## hexagonal FeGeNi
GGA-PBE results
remark: not the ground state; doubtful: it includes the strain energy of another functional's geometry
enthalpy of formation: -0.1 eV per atom

## beta-O2Pt, -2.4% biaxial strain in the (001) plane
PET-OMat-S (machine-learned potential) results
remark: without LO-TO splitting
highest optical phonon frequency at Γ: 703 cm^-1
expt.: unstrained O2Pt (α, P-3m1): highest zone-centre phonon = 560 cm⁻¹ (Eg, highest of Raman-active modes only, Raman scattering)

## BiMn2O6Sc [R3], -0.8% biaxial strain in the (0001) plane
HSE results
magnetization M: 0.8 μ_B/atom

## AlN [F-43m], on the lattice of GaN
GGA-PBEsol results
ε∞ (isotropic average): 4.816
expt.: unstrained AlN (zinc blende, F-43m): electronic permittivity = 4.2

## 14H-SiC [P3m1]
GFN1-xTB (tight binding) results
conduction-band effective mass: 0.64 m0
expt.: SiC (phase not stated): electron mass = 0.6 m_e (mean value)

## Ca3GeS [Pm-3m]
GGA-PBE results
Voigt–Reuss–Hill shear modulus: 26.77 GPa
E_Hill: 65.23 GPa
C11: 103.8 GPa
C12: 6.04 GPa
C44: 17.46 GPa

## ordered Sn0.5Ge0.5Te [R-3m]
r²SCAN results
calculated bandgap: 0.2 eV

## Ru2W [P-3m1]
GGA-PBE results
remark: without LO-TO splitting
highest optical phonon frequency at Γ: 208 cm^-1

## TiGe [F-43m]
GGA-PBE results
atomic volume: 25 Å^3/atom

## Al6Ir2Pt [Pmmm], +0.5% biaxial strain in the (001) plane
GGA-PBEsol results
density of electronic states g(E) within roughly 0.2 eV on either side of the Fermi level: 0.403 states/eV per atom
E(ε) − E(0): 1.018 meV/atom
average of the two in-plane principal stresses (tension taken as positive): 1.789 GPa

## ordered CdSe0.5Te0.5 [R-3m], +1.5% shear strain between [1-100] and [0001]
PW91 results
density of electronic states g(E) within roughly 0.2 eV on either side of the Fermi level: 0.304 states/eV per atom
average electron speed at the Fermi level: 4.300 10⁵ m/s

## Ta2O5 [Cmmm]
MACE-MPA-0 (machine-learned potential) results
energy relative to the Pmmn phase: 0.00 meV/atom

## PtS4Sn [P2/m]
rev-vdW-DF2 results
ρ_calc: 5.920 g cm⁻³
⟨dNN⟩: 2.439 Å
cell length a: 5.424 Å
b lattice parameter: 3.642 Å
lattice parameter c: 6.278 Å
cell angle beta (conventional cell): 90.84 deg

## ordered In0.5Ga0.25Al0.25N [P3m1]
HSE06@PBE results
calculated bandgap: 1.4 eV

## BiCs2Pb3 [R-3m]
r²SCAN results
enthalpy of formation: -0.3 eV per atom

## ordered W0.5Mo0.5 [Cmmm], -3.6% biaxial strain in the (001) plane, other dimensions held
GGA-PBE results
softest optical mode frequency at q = 0 (negative if unstable): 154.5 cm^-1

## GeSi5 [P3m1], -1% biaxial strain in the (0001) plane
PET-OMAD-S (machine-learned potential) results
atomic volume: 20 Å^3/atom

## CdS [P63mc]
RPBE results
atomic volume: 27 Å^3/atom
expt.: CdS (F-43m): volume = 24.81 Å³/atom (diffraction)

## anyuiite (AuPb2)
SCAN results
atomic volume: 26 Å^3/atom
expt.: volume = 25.13 Å³/atom (diffraction)

## rutile ZnF2 [P42/mnm], +0.75% shear strain between [001] and [100]
GGA-PBE results
E(ε) − E(0): 0.072 meV/atom
shear stress τ: 0.239 GPa

## MgSb2Si [R-3m]
PET-MAD-S 1.6 (machine-learned potential) results
atomic volume: 24 Å^3/atom

## ordered In0.75Al0.25Sb [Amm2]
PBE+D3(BJ) results
remark: doubtful: it includes the strain energy of another functional's geometry
enthalpy of formation: 0.0 eV per atom

## AsBInSb [Pm]
GGA-PBE results
density of electronic states g(E) within roughly 0.2 eV on either side of the Fermi level: 0.329 states/eV per atom

## Ti3NO3 [R-3m]
MACE-MPA-0 (machine-learned potential) results
enthalpy of formation: -2.5 eV per atom

## SSn [Pnma], -1.6% biaxial strain in the (010) plane
GGA-PBEsol results
atomic volume: 23 Å^3/atom
expt.: unstrained SSn (Pnma): volume = 24.19 Å³/atom (diffraction)

## Al2NP [P3m1], -4.5% biaxial strain in the (0001) plane
GGA-PBE results
lattice strain Δd/d0 of the (0001) planes: 2.422 %

## Ba2GaO6Ta [P4/mmm], +2.4% biaxial strain in the (100) plane, other dimensions held
GGA-PBEsol results
remark: without LO-TO splitting
highest optical phonon frequency at Γ: 662 cm^-1

## Co2FeNi3 [P2/m]
MACE-MPA-0 (machine-learned potential) results
atomic volume: 11 Å^3/atom

## Co2HfV2 [I4/mmm]
GGA-PBEsol results
ρ_calc: 9.395 g cm⁻³
⟨dNN⟩: 2.394 Å
cell length a: 3.797 Å
lattice parameter c: 9.766 Å
avg. NN distance at the V site (5 neighbors): 2.294 Å

## PbCdSeTe [R3m]
r²SCAN results
cell length a: 4.327 Å
lattice parameter c: 21.20 Å
ρ_calc: 7.623 g cm⁻³
⟨dNN⟩: 2.985 Å
shortest center-to-vertex distance in the Se coordination polyhedron: 2.893 Å
maximum distance from Se to its first-shell neighbors: 3.108 Å

## GeNbSi5W2 [I4mm]
rSCAN results
calculated bandgap: 0.0 eV

## ZrW3Si8 [Amm2], on the lattice of ZrTi3Si8
r²SCAN results
⟨dNN⟩: 2.515 Å
avg. NN distance at the W site (10 neighbors): 2.691 Å